First-principles data

| Crystal | Space group | Theory | Remark | Atomic volume [Å3/atom] | observed |
|---|---|---|---|---|---|
| orthorhombic Cd₂MgS₂Se | Imm2 | LDA | - | 24.2 | - |
| orthorhombic Bi₃YO₄Se₂ | Amm2 | r2SCAN | - | 18.3 | - |
| Ti5Ta | P-62m | HSE06 | - | 17.4 | - |
| VMn2Ga | P4/mmm | r2SCAN | doubtful | 13.9 | VMn2Ga (Fm-3m): volume = 14.15 Å³/atom (diffraction) |
| ZrSnTe4 | P3m1 | LDA | - | 29.2 | - |
| trigonal PtVHfS₆ | P3m1 | r2SCAN+rVV10 | - | 19.6 | - |
| tetragonal NbBiPb₂O₆ | P4/mmm | PBEsol | - | 15.0 | - |
| Y2LuInO | P4/mmm | mBEEF | - | 21.4 | - |
| orthorhombic Hg₄SeS₃ | Amm2 | r2SCAN | - | 28.3 | - |
| B2 MnZn | - | vdW-DF | - | 14.1 | volume = 14.47 Å³/atom (diffraction) |
| orthorhombic SnSr₂O₄ | Pbam | r2SCAN+D3(BJ)-ATM | - | 14.7 | - |
| monoclinic Ce₃NaRb₂S₆ | C2/m | HSE03 | - | 28.9 | - |
| orthorhombic WVTiSi₆ | Fmm2 | PBEsol | - | 13.3 | - |
| CuPb2As3 | Cc | PBEsol | - | 27.0 | - |
| tetragonal GaIn₅Sb₆ | P4̄m2 | PBEsol | - | 33.7 | - |
| tetragonal YSeF | P4/nmm | r2SCAN+D3(BJ) | - | 17.5 | YSeF (Pnma): volume = 21.28 Å³/atom (diffraction) |